Computed values

When unstrained RuSi0.5Ge0.5 (alloy, P213) is measured, the band gap is 0.2 eV (electrical transport). HSE06 gives monoclinic Ru2GeSi [P2_1] (-1.5% strain applied along the [010] axis) (remark: doubtful: the step to a band edge, which was taken from another method's bands, may not hold here) a calculated Eg^dir of 0.613 eV.
PBEsol predicts that CsPbCl2Br perovskite [P4/mmm] (-3% strain applied along the [100] axis) has a hole conductivity effective mass (directional harmonic mean) of 0.150 m_0, an energy relative to the unstrained structure of 6.819 meV atom⁻¹ and a uniaxial stress (tension positive) of -1.994 GPa.
HSE06 predicts that an isolated sheet of Al4Te2SeS (remark: doubtful: differences from other cells or methods may come from unequal k-meshes, smearings or other settings) has an E_vac − E_VBM of 6.09 eV.
BLYP predicts that tetragonal HfZr2Nb2N5 [I4mm] (at 5 gigapascals) has a volume per atom of 11.8 Å³ per atom.